crystal	space group	case	experiment	functional	remark	result
YMgBiSb	P4/nmm	-	-	PET-OMat-S (machine-learned potential)	without LO-TO splitting	highest phonon wavenumber at q = 0 (without LO–TO splitting) 229 1/cm
paraelectric LiNbO3	R-3c	-	LiNbO3 (R3c): smallest direct gap = 4.0 eV (single crystal, 298 K, direct transition)	HSE06@PBE	-	calculated direct band gap 4.675 eV
hexagonal Ge2Sb2Te5	P-3m1	-	optical gap = 0.5 eV (hexagonal)	HSE06@PBE	-	calculated band-gap energy 0.62 eV
Ga5Al3As2Sb6	Pm	+0.8% uniaxial strain along [010]	-	GGA-PBEsol	-	longest As–neighbour distance in the first coordination sphere 2.543 Å; average transverse strain -0.211 %
NbMo	R-3m	-	-	LAK	-	E_f 0.26 eV atom⁻¹
hexagonal diamond Sn	P6_3/mmc	-	Sn (β-Sn, I41/amd): highest zone-centre phonon = 126.6 cm⁻¹ (Γ5 mode, zero-pressure value of fit to pressure data, Raman spectroscopy)	PET-OMAD-S (machine-learned potential)	without LO-TO splitting	highest phonon wavenumber at q = 0 (without LO–TO splitting) 181 1/cm
LiKBr2	P4/mmm	-	-	AM05	-	conduction-band effective mass 0.42 m_e
Ge5SnN8	I-4	-	-	PET-OMat-S (machine-learned potential)	-	volume 12.3 Å3/atom
In5SbAs4	I-4m2	-	-	vdW-DF	-	wavenumber of the lowest-lying optical phonon at the Brillouin zone centre (negative if imaginary) 32.81 1/cm
Sn2SSe	Pmn21	-	-	rVV10	without LO-TO splitting	highest phonon wavenumber at q = 0 (without LO–TO splitting) 240 1/cm
Be3ZnO4	I-42m	-	-	PBE+D3(BJ)	-	volume 8.0 Å3/atom
GaTe	-	two-dimensional crystal, +2.4% biaxial strain in its plane	-	GGA-PBEsol	-	strain energy 8.710 meV atom⁻¹; mean in-plane stress (σxx + σyy)/2 (negative in compression) 1.631 N/m
La2PtSi6	Amm2	-2.4% biaxial strain in the (001) plane	-	PET-OMat-S (machine-learned potential)	-	strain energy 12.37 meV atom⁻¹; average in-plane stress (σxx + σyy)/2 (tensile > 0) -4.158 GPa
Mg2Lu	P6_3/mmc	-	-	WC	-	electronic density of states near the Fermi level (within about 0.2 eV) 0.899 states/eV per atom; Voigt–Reuss–Hill shear modulus 12.53 GPa; Hill Young's modulus EH 33.96 GPa; stiffness matrix element C11 46.50 GPa; stiffness matrix element C12 37.28 GPa; stiffness matrix element C13 25.18 GPa
Hf3TiC4	Pm-3m	-	-	GGA-PBEsol	-	E_f -0.96 eV atom⁻¹
K2RbScCl6	Fm-3m	-	-	LAK	-	volume 33.3 Å3/atom
Tl3ClBr2	P-6m2	+1.2% biaxial strain in the (0001) plane	-	GGA-PBE	without LO-TO splitting	highest phonon wavenumber at q = 0 (without LO–TO splitting) 129 1/cm
Ba2PtAuAs2	P-6m2	-0.75% biaxial strain in the (11-20) plane	-	PET-MAD-S 1.6 (machine-learned potential)	-	volume 26.4 Å3/atom
SiGeO4	P2_1	-	-	GGA-PBEsol	-	E_f -2.17 eV atom⁻¹
LaBiAl2O6	R32	+1.5% biaxial strain in the (0001) plane, other dimensions held	-	WC	-	calculated band-gap energy 2.44 eV
Pd2Si	P6_3/mmc	-	Pd2Si (P-62m): volume = 13.94 Å³/atom (diffraction)	GGA-PBE	-	volume 14.4 Å3/atom
CoPd	P-6m2	+2.4% uniaxial strain along [11-20]	unstrained CoPd (alloy, Fm-3m): saturation moment per atom = 1.165 μB (magnetic induction)	r²SCAN	-	net magnetic moment μ 1.16 μB/atom
SrZnOsO4	I4mm	-	-	GGA-PBE	doubtful: it includes the strain energy of another functional's geometry	E_f -1.34 eV atom⁻¹
Ru2PtAgAl	I4mm	+4.5% uniaxial strain along [110]	-	MACE-MPA-0 (machine-learned potential)	-	volume 15.0 Å3/atom